First-principles data

Ta2NbWO8 [P-1, triclinic] by GGA-PBEsol => cell volume per atom 11.5 Å3/atom
W3N8 [Cmmm, orthorhombic] by GGA-PBE => cell volume per atom 12.3 Å3/atom
Cs2FeCdC6N6 [Fm-3m, cubic], (001) plane strained biaxially by -1.2% by SevenNet-0 (machine-learned potential) => cell volume per atom 19.4 Å3/atom
SnSi2CGe2 [P3m1, trigonal], (0001) plane strained biaxially by +2% by r2SCAN+SOC => cell volume per atom 20.1 Å3/atom
ScGaAl4N6 [P3m1, trigonal] by GGA-PBE => cell volume per atom 11.5 Å3/atom
CsK [Pm-3m], -2% biaxial strain in the (001) plane by PET-OMat-S (machine-learned potential) => cell volume per atom 93.5 Å3/atom
RuCo2Si3 [P4/mmm] by PET-OMat-S (machine-learned potential) => cell volume per atom 11.5 Å3/atom
PbHg4SeTe4 [R3m, rhombohedral] by PET-MAD-S 1.6 (machine-learned potential) => cell volume per atom 36.5 Å3/atom
WReO6 [P4/mmm, tetragonal], +2% [001] uniaxial strain by AM05 => cell volume per atom 13.8 Å3/atom
LiCuPO4 [R-3] by GGA-PBE (remark: not the ground state) => cell volume per atom 11.5 Å3/atom
Sr3HfTi2O9 [P4/mmm, tetragonal] by SevenNet-0 (machine-learned potential) => cell volume per atom 13.0 Å3/atom
Ni2CuSn [F-43m, cubic], at 3 GPa by GGA-PBEsol => cell volume per atom 12.7 Å3/atom [measured: Ni2CuSn (Fm-3m) at ambient pressure: volume 13.05 Å³/atom (diffraction)]